Within DFT-PBEsol, KAlSbH (R3m) (-1% biaxial strain in the (0001) plane) is found to have a computed electronic band gap of 1.63 eV. AgCScY2 (P4/mmm, No. 123) was studied in hybrid DFT (HSE06), where its computed electronic band gap equals 0.00 eV. Within hybrid DFT (HSE06), Al4Cu2Ni (I4/mmm, No. 139) is found to have a computed electronic band gap of 0.00 eV. Ag2PbTe4Zn (I-42m, No. 121) (at 2 GPa) was studied in DFT (r2SCAN), where its computed electronic band gap equals 0.00 eV. Within HSE06+D3, 1T-PtS2 (-1.5% biaxial strain in the (10-10) plane) is found to have a computed electronic band gap of 1.27 eV. In experiments on unstrained PtS2 (P-3m1), the band gap is 0.95 eV. Within r2SCAN0, IrSbTe (Pca2_1, No. 29) is found to have a computed electronic band gap of 1.85 eV. AuBO2 (Fmmm, No. 69) was studied in hybrid DFT (HSE06), where its computed electronic band gap equals 2.47 eV. CaLaPd2Sb2 (P-3m1, No. 164) was studied in hybrid DFT (HSE06), where its computed electronic band gap equals 0.00 eV. Cu2SnSr (R-3m, No. 166) was studied in DFT-PBEsol, where its computed electronic band gap equals 0.00 eV. Lu2Mn3NiSn4 (C222) (on the lattice of Lu2Mn3NiGe4) was studied in DFT (LDA), where its computed electronic band gap equals 0.00 eV. Within DD-r2SCANH, Ca3WO6 (P21/c) (+0.75% shear strain between [100] and [010]) is found to have a computed electronic band gap of 5.71 eV. In experiments on unstrained Ca3WO6 (P21/c), the band gap is 3.6 eV (powder, diffuse reflectance). Ca2ZnAl3 (R-3m) was studied in DFT (r2SCAN), where its computed electronic band gap equals 0.00 eV. PdTa (P4/nmm, No. 129) (-1.6% uniaxial strain along [100]) was studied in DFT-PBEsol, where its computed electronic band gap equals 0.00 eV. Within TM, GaGeTa2 (R3m, No. 160) is found to have a computed electronic band gap of 0.00 eV. Within PBE0-1/3+SOC, MgZn4O5 (I-4m2) is found to have a computed electronic band gap of 4.34 eV. Experimentally, Mg0.2Zn0.8O (wurtzite, P63mc) has a band gap of 3.58 eV (film, 300 K, UV-Vis transmittance and reflectance). Within DFT-PBEsol, Ba2CaO6W (C2/m, No. 12) (-1% uniaxial strain along [001]) is found to have a computed electronic band gap of 2.94 eV. When unstrained Ba2CaO6W (I4/m) is measured, the band gap is 3.6 eV (powder, diffuse reflectance). ZrSc2Al9 (P-3m1) was studied in hybrid DFT (HSE06), where its computed electronic band gap equals 0.00 eV. CuRh2W (I4/mmm, No. 139) was studied in r2SCAN+SOC, where its computed electronic band gap equals 0.00 eV. Within MS2, Nb (-1% biaxial strain in the (001) plane) is found to have a computed electronic band gap of 0.00 eV. Experiment gives unstrained Nb (Im-3m) a band gap of 0 eV (a metal, no gap). La6SSb3Se2 (C2/m, No. 12) (-1.5% uniaxial strain along [010]) was studied in hybrid DFT (HSE06), where its computed electronic band gap equals 0.00 eV. GaIn2N4Sc (I4/mmm, No. 139) (at 8 GPa) was studied in r2SCAN+D3(BJ)-ATM+SOC, where its computed electronic band gap equals 1.52 eV. AlAs4B3 (R3m, No. 160) (on the lattice of AlB3P4) was studied in TM, where its computed electronic band gap equals 0.00 eV. Within hybrid DFT (HSE06), Cs2HfSe3 (Cmcm, No. 63) is found to have a computed electronic band gap of 2.45 eV. Pb2MgSnTe4 (R3m) (-1% biaxial strain in the (11-20) plane) was studied in DFT (r2SCAN), where its computed electronic band gap equals 0.49 eV. Cd3Hg2S5 (R3m) was studied in r2SCAN+D3(BJ), where its computed electronic band gap equals 0.58 eV. Ga2In2N5Sc (Imm2, No. 44) was studied in hybrid DFT (HSE06), where its computed electronic band gap equals 1.85 eV. Within hybrid DFT (HSE06), AuHfMoTi (P4mm, No. 99) is found to have a computed electronic band gap of 0.00 eV. Within CAM-B3LYP, AlAs2B (R3m, No. 160) is found to have a computed electronic band gap of 4.09 eV. FrLuSe2 (R-3m, No. 166) was studied in LDA+SOC, where its computed electronic band gap equals 1.38 eV. SbAsS2F2 (Pmn21) was studied in r2SCAN+rVV10, where its computed electronic band gap equals 1.49 eV. Within TPSS, SV (P-6m2, No. 187) is found to have a computed electronic band gap of 0.00 eV. 4H-S2Sn was studied in r2SCAN+D3(BJ), where its computed electronic band gap equals 1.59 eV. Experiment gives S2Sn (P63mc) a band gap of 2.22 eV (4-layer polytype, optical absorption).